{"compound": "NaCrTiS4", "space_group": "Cm", "method": "r2SCAN meta-GGA", "bandgap pressure coefficient αP [meV/GPa]": -22.7, "theoretical dE_g/d ln V [eV]": 0.92, "theoretical logarithmic volume derivative of the minimum direct bandgap [eV]": 0.92, "fractional change in magnetic moment per fractional change in volume": 0.13, "bulk modulus (K) [GPa]": 40.3}
{"compound": "GaSe", "space_group": "C2/m", "measured": "GaSe (P-6m2): bulk modulus = 34 GPa (give or take 2, by compression); GaSe (phase not stated): pressure slope of the gap = -65 meV/GPa (indirect, optical absorption threshold)", "method": "r2SCAN+rVV10", "bandgap pressure coefficient αP [meV/GPa]": -92.8, "theoretical dE_g/d ln V [eV]": 2.07, "theoretical logarithmic volume derivative of the minimum direct bandgap [eV]": 2.07, "bulk modulus (K) [GPa]": 22.3}
{"compound": "CrSn(BO3)2", "space_group": "P-1", "method": "r2SCAN+U", "bandgap pressure coefficient αP [meV/GPa]": -33.8, "theoretical dE_g/d ln V [eV]": 4.42, "theoretical logarithmic volume derivative of the minimum direct bandgap [eV]": 4.57, "fractional change in magnetic moment per fractional change in volume": 0.12, "bulk modulus (K) [GPa]": 131}
{"compound": "Al2Rb3H9", "space_group": "P6_3/mmc", "method": "r2SCAN meta-GGA", "bandgap pressure coefficient αP [meV/GPa]": 100, "theoretical dE_g/d ln V [eV]": -1.73, "theoretical logarithmic volume derivative of the minimum direct bandgap [eV]": -2.13, "bulk modulus (K) [GPa]": 17.2}
{"compound": "CaAu2SnS4", "space_group": "I222", "method": "r2SCAN+rVV10", "bandgap pressure coefficient αP [meV/GPa]": -172, "theoretical dE_g/d ln V [eV]": 4.69, "theoretical logarithmic volume derivative of the minimum direct bandgap [eV]": 3.69, "bulk modulus (K) [GPa]": 27.2}
{"compound": "VCs3Br6", "space_group": "R-3c", "method": "r2SCAN+U+rVV10", "bandgap pressure coefficient αP [meV/GPa]": -45.4, "theoretical dE_g/d ln V [eV]": 0.42, "theoretical logarithmic volume derivative of the minimum direct bandgap [eV]": 0.34, "fractional change in magnetic moment per fractional change in volume": 0.03, "bulk modulus (K) [GPa]": 9.3}
{"compound": "LiBC4N4", "space_group": "P-43m", "method": "r2SCAN meta-GGA", "bandgap pressure coefficient αP [meV/GPa]": -28.4, "theoretical dE_g/d ln V [eV]": 0.86, "theoretical logarithmic volume derivative of the minimum direct bandgap [eV]": 0.32, "bulk modulus (K) [GPa]": 30.2}
{"compound": "La3AsO3", "space_group": "R-3", "method": "r2SCAN meta-GGA", "bandgap pressure coefficient αP [meV/GPa]": -9.3, "theoretical dE_g/d ln V [eV]": 0.77, "theoretical logarithmic volume derivative of the minimum direct bandgap [eV]": 0.75, "bulk modulus (K) [GPa]": 82.6}
{"compound": "ZrRb2As2S6", "space_group": "P-3", "method": "r2SCAN+rVV10", "bandgap pressure coefficient αP [meV/GPa]": -9.9, "theoretical dE_g/d ln V [eV]": 0.32, "bulk modulus (K) [GPa]": 32.4}
{"compound": "ZnBa3Si2", "space_group": "P2_1/c", "method": "r2SCAN meta-GGA", "bandgap pressure coefficient αP [meV/GPa]": -56.0, "theoretical dE_g/d ln V [eV]": 1.45, "theoretical logarithmic volume derivative of the minimum direct bandgap [eV]": 1.23, "bulk modulus (K) [GPa]": 25.9}
{"compound": "CoRb2Br4", "space_group": "Pnma", "method": "r2SCAN+U+rVV10", "bandgap pressure coefficient αP [meV/GPa]": -89.9, "theoretical dE_g/d ln V [eV]": 1.28, "theoretical logarithmic volume derivative of the minimum direct bandgap [eV]": 1.25, "fractional change in magnetic moment per fractional change in volume": 0.01, "bulk modulus (K) [GPa]": 14.2}
{"compound": "Magnéli phase V6O11", "method": "r2SCAN+U", "bandgap pressure coefficient αP [meV/GPa]": -17.4, "theoretical dE_g/d ln V [eV]": 3.44, "theoretical logarithmic volume derivative of the minimum direct bandgap [eV]": 3.65, "fractional change in magnetic moment per fractional change in volume": 0.27, "bulk modulus (K) [GPa]": 197}
{"compound": "C21H28Cl6O3", "space_group": "P1", "method": "r2SCAN+rVV10", "bandgap pressure coefficient αP [meV/GPa]": 6.2, "theoretical dE_g/d ln V [eV]": -0.07, "theoretical logarithmic volume derivative of the minimum direct bandgap [eV]": -0.17, "bulk modulus (K) [GPa]": 11.5}
{"compound": "YP3O9", "space_group": "C222_1", "method": "r2SCAN meta-GGA", "bandgap pressure coefficient αP [meV/GPa]": 40.1, "theoretical dE_g/d ln V [eV]": -3.26, "theoretical logarithmic volume derivative of the minimum direct bandgap [eV]": -3.25, "bulk modulus (K) [GPa]": 81.3}
{"compound": "ordered Ba0.25Ca0.75Te", "space_group": "P6_3/mmc", "method": "r2SCAN+rVV10", "bandgap pressure coefficient αP [meV/GPa]": -58.9, "theoretical dE_g/d ln V [eV]": 2.28, "theoretical logarithmic volume derivative of the minimum direct bandgap [eV]": 1.30, "bulk modulus (K) [GPa]": 38.6}
{"compound": "C8H8O2", "space_group": "P-1", "method": "r2SCAN+rVV10", "bandgap pressure coefficient αP [meV/GPa]": -190, "theoretical dE_g/d ln V [eV]": 2.18, "theoretical logarithmic volume derivative of the minimum direct bandgap [eV]": 2.09, "bulk modulus (K) [GPa]": 11.5}
{"compound": "BiAlCdTe", "space_group": "R3m", "method": "r2SCAN+rVV10", "bandgap pressure coefficient αP [meV/GPa]": 121, "theoretical dE_g/d ln V [eV]": -5.35, "theoretical logarithmic volume derivative of the minimum direct bandgap [eV]": -5.35, "bulk modulus (K) [GPa]": 44.3}
{"compound": "C20H14CdO10", "space_group": "P-1", "method": "r2SCAN+rVV10", "bandgap pressure coefficient αP [meV/GPa]": -50.2, "theoretical dE_g/d ln V [eV]": 0.91, "theoretical logarithmic volume derivative of the minimum direct bandgap [eV]": 0.86, "bulk modulus (K) [GPa]": 18.1}
{"compound": "CuSeO4", "space_group": "P2_1/m", "method": "r2SCAN meta-GGA", "bandgap pressure coefficient αP [meV/GPa]": -56.4, "theoretical dE_g/d ln V [eV]": 3.06, "theoretical logarithmic volume derivative of the minimum direct bandgap [eV]": 3.41, "fractional change in magnetic moment per fractional change in volume": -0.03, "bulk modulus (K) [GPa]": 54.3}
{"compound": "AuNaCs2F6", "space_group": "I4/mmm", "method": "r2SCAN meta-GGA", "bandgap pressure coefficient αP [meV/GPa]": -61.5, "theoretical dE_g/d ln V [eV]": 1.89, "theoretical logarithmic volume derivative of the minimum direct bandgap [eV]": 1.81, "bulk modulus (K) [GPa]": 30.8}
{"compound": "CrLaBaO4", "space_group": "I4mm", "method": "r2SCAN+U", "bandgap pressure coefficient αP [meV/GPa]": -33.3, "theoretical dE_g/d ln V [eV]": 4.79, "theoretical logarithmic volume derivative of the minimum direct bandgap [eV]": 3.81, "fractional change in magnetic moment per fractional change in volume": 0.24, "bulk modulus (K) [GPa]": 144}
{"compound": "KB3N2H12", "space_group": "Cmcm", "method": "r2SCAN meta-GGA", "bandgap pressure coefficient αP [meV/GPa]": -329, "theoretical dE_g/d ln V [eV]": 3.28, "theoretical logarithmic volume derivative of the minimum direct bandgap [eV]": 3.28, "bulk modulus (K) [GPa]": 10.0}
{"compound": "SnAs4Se7", "space_group": "P-3m1", "method": "r2SCAN+rVV10", "bandgap pressure coefficient αP [meV/GPa]": 33.8, "theoretical dE_g/d ln V [eV]": -1.22, "theoretical logarithmic volume derivative of the minimum direct bandgap [eV]": 3.37, "bulk modulus (K) [GPa]": 36.2}
{"compound": "MnMgTeO6", "space_group": "P-31c", "method": "r2SCAN+U", "bandgap pressure coefficient αP [meV/GPa]": 12.1, "theoretical dE_g/d ln V [eV]": -1.53, "theoretical logarithmic volume derivative of the minimum direct bandgap [eV]": -1.50, "fractional change in magnetic moment per fractional change in volume": 0.26, "bulk modulus (K) [GPa]": 126}
{"compound": "SnCs2SeS2", "space_group": "C2/m", "method": "r2SCAN+rVV10", "bandgap pressure coefficient αP [meV/GPa]": 70.0, "theoretical dE_g/d ln V [eV]": -1.12, "theoretical logarithmic volume derivative of the minimum direct bandgap [eV]": -0.54, "bulk modulus (K) [GPa]": 15.9}
{"compound": "MoTbO4Cl", "space_group": "C2/m", "method": "r2SCAN meta-GGA", "remark": "4f levels left out", "bandgap pressure coefficient αP [meV/GPa]": 4.9, "theoretical dE_g/d ln V [eV]": -0.39, "theoretical logarithmic volume derivative of the minimum direct bandgap [eV]": -1.05, "bulk modulus (K) [GPa]": 79.4}
{"compound": "Bi2MgBa2", "space_group": "Ibam", "method": "r2SCAN+rVV10", "bandgap pressure coefficient αP [meV/GPa]": -46.6, "theoretical dE_g/d ln V [eV]": 1.46, "theoretical logarithmic volume derivative of the minimum direct bandgap [eV]": 1.46, "bulk modulus (K) [GPa]": 31.4}
{"compound": "K2Mn3S4", "space_group": "P2/c", "method": "r2SCAN meta-GGA", "bandgap pressure coefficient αP [meV/GPa]": -64.5, "theoretical dE_g/d ln V [eV]": 1.89, "theoretical logarithmic volume derivative of the minimum direct bandgap [eV]": 2.33, "fractional change in magnetic moment per fractional change in volume": 0.20, "bulk modulus (K) [GPa]": 29.3}
{"compound": "clinopyroxene MnGeO3", "method": "r2SCAN+U", "bandgap pressure coefficient αP [meV/GPa]": -15.0, "theoretical dE_g/d ln V [eV]": 1.65, "fractional change in magnetic moment per fractional change in volume": 0.08, "bulk modulus (K) [GPa]": 110}
{"compound": "MgCuGe2O6", "space_group": "C2/c", "method": "r2SCAN meta-GGA", "bandgap pressure coefficient αP [meV/GPa]": -11.3, "theoretical dE_g/d ln V [eV]": 1.09, "fractional change in magnetic moment per fractional change in volume": -0.07, "bulk modulus (K) [GPa]": 96.4}
{"compound": "Al3LiCs2F12", "space_group": "R-3m", "method": "r2SCAN meta-GGA", "bandgap pressure coefficient αP [meV/GPa]": 90.1, "theoretical dE_g/d ln V [eV]": -5.07, "theoretical logarithmic volume derivative of the minimum direct bandgap [eV]": -5.25, "bulk modulus (K) [GPa]": 56.2}
{"compound": "Ca5Si2N6", "space_group": "C2/c", "method": "r2SCAN meta-GGA", "bandgap pressure coefficient αP [meV/GPa]": 48.0, "theoretical dE_g/d ln V [eV]": -4.99, "bulk modulus (K) [GPa]": 104}